First-principles data

LiHfPtIn (space group F-43m) by HSE06 -> computed band gap 1.4 eV
HfFeIr2 (space group P4/mmm), no spin by r²SCAN -> heat of formation -0.4 eV per atom
Hf<sub>2</sub>ZnSn<sub>2</sub> (space group Immm) by r²SCAN -> net magnetization 0.0 Bohr magnetons per atom
FeCrO3 (space group R-3) by PBE+U -> computed band gap 1.5 eV; vs experiment: FeCrO3 (alloy, R-3c): band gap 1.67 eV (diffuse reflectance at room temperature)
SrGeTeO<sub>6</sub> (space group P312) by r²SCAN+rVV10 -> shear modulus 57 GPa, Young's modulus 148 GPa
NaAlS<sub>2</sub> (space group I-42d) by G₀W₀@r²SCAN, before the exciton -> computed fundamental gap from G0W0 without electron–hole interaction 5.74 eV
MgPd2Sn (space group Fm-3m) by PBE -> net magnetization 0.0 Bohr magnetons per atom
Pb<sub>2</sub>MgReO<sub>6</sub> (space group Fm-3m) by r²SCAN -> computed band gap 0.0 eV